rhombohedral AlLiO6Sn2 (R3), +1.2% (0001) biaxial strain / SevenNet-l3i5 (machine-learned potential) / V/N: 11.1 Å³/atom
Ba2LaSbO6 (C2/m), at 6 GPa / PET-OMat-S (machine-learned potential) / V/N: 15.8 Å³/atom
L12 Rh3V / DFT (PBEsol) / V/N: 13.3 Å³/atom; vs experiment: volume 13.55 Å³/atom (diffraction)
tetragonal O4TiV (I-4m2), -1.2% (110) biaxial strain / PET-OMat-S (machine-learned potential) / V/N: 11.5 Å³/atom